- IrLa₂LiO₆ (P2₁/c): r²SCAN density 7.72 g/cm^3, ΔE vs. competing phases -42 meV/atom, cohesive energy 5.94 eV per atom
- BaLaO₆Ti₂ (Fm3̄m): r²SCAN (remark: the magnetic order is undecided) largest atomic magnetic moment 0.08 μB, magnetisation μ0M 0.02 T, Fermi-level spin polarization magnitude 5 %, energy change from FM to the most stable non-FM ordering 1 meV per magnetic atom
- spinel Al₂HgSe₄: r2SCAN+rVV10 density 5.94 g/cm^3, ΔE vs. competing phases 38 meV/atom, cohesive energy 3.50 eV per atom [experimental value: density = 6.06 g/cm³ (spinel, metastable high-pressure phase, X-ray density)]
- AsMgNa (P4/nmm): r²SCAN average volume per atom 22.9 Å³ per atom [experimental value: volume = 23.26 Å³/atom (diffraction)]
- BaLi₂Se₄Si (Ama2): HSEsol E_f -1.38 eV per atom
- AsCa₃Cl₃ (Pm3̄m): an optimally tuned hybrid with spin-orbit coupling theoretical band gap 3.57 eV
- Cu₂NpSi₂ (I4/mmm), treated as non-magnetic: r²SCAN E_f -0.07 eV per atom
- Tl2TeCl6 (Fm-3m): r2SCAN+rVV10 G-modulus 10 GPa, elastic modulus (E) 27 GPa